r2SCAN predicts that TaTcO₄ [No. 2] (remark: the magnetic order is undecided) has a maximum on-site magnetic moment of 0.62 Bohr magnetons, a net magnetization of 0.17 T, an absolute DOS spin polarization at EF of 100 % and a ferromagnetic stabilization energy relative to the lowest competing magnetic order of 1 meV per magnetic atom.
r2SCAN+rVV10 gives TlInS2 [P-6m2] a volume of 23.5 Å3/atom. In the lab, TlInS2 (P63/mmc) shows a volume of 23.43 Å³/atom (diffraction).
r2SCAN predicts that CaLu₂HfO₆ [No. 4] has a formation energy from the elements of -3.71 eV atom⁻¹.
r2SCAN gives YNiAl [No. 189] a shear modulus of elasticity of 37.7 GPa and a Young's modulus of 100 GPa.